DFT results

## Zr2Ni4GaSb (10-10) [#164], thickness t = 7.1 Å
mTASK results
vacuum work function: 3.02 eV

## Fe3Ni2 (001) [#53], thickness t = 11.3 Å
r²SCAN results
mean NN distance: 2.356 angstrom
slab thickness between the outermost nuclei: 10.03 angstrom
separation of the closest pair of atoms: 2.269 angstrom

## Ru4IrNiAl4 [#99]
PBEsol results
D(E) averaged from about 0.4 eV below to about 0.4 eV above EF: 0.823 states/eV per atom

## n = 3 Ruddlesden–Popper Sr4Ti3O10, Br atom occupying an O lattice site (site 1 of 4), with 5% bromine
HSE06 results
remark: doubtful: the k-mesh, or the interpolation on it, may be too coarse
calculated width of the largest electronic gap close to EF: 3.363 eV
total spin moment per cell: 0.000 Bohr magnetons
maximum local spin moment: 0.000 Bohr magnetons
measured: Sr4Ti3O10 (I4/mmm): band gap = 3.39 eV (film, 49.3 nm, in the basal plane, ellipsometry and reflectivity)

## CoC4N2H4Cl2, neutral C vacancy in a sheet, 26-atom cell
r2SCAN+rVV10 results
remark: doubtful
ionisation energy: 5.39 eV

## BaYCo4P4 [#123]
PBEsol results
formation enthalpy: -1.02 eV atom⁻¹

## Cr3NbTi2N6 [#156], neutral N vacancy (site 3 of 6), 48-site supercell
r²SCAN results
mean radial displacement of the defect's first coordination shell (positive outward): 0.032 angstrom
largest displacement of a host atom: 0.120 angstrom

## PbSnS2 (010) [#12], thickness t = 12.3 Å
WC results
remark: doubtful: the cells may differ in a second way, such as a distortion that only some of them made, so their differences needn't come from the stated change
ionisation energy: 4.30 eV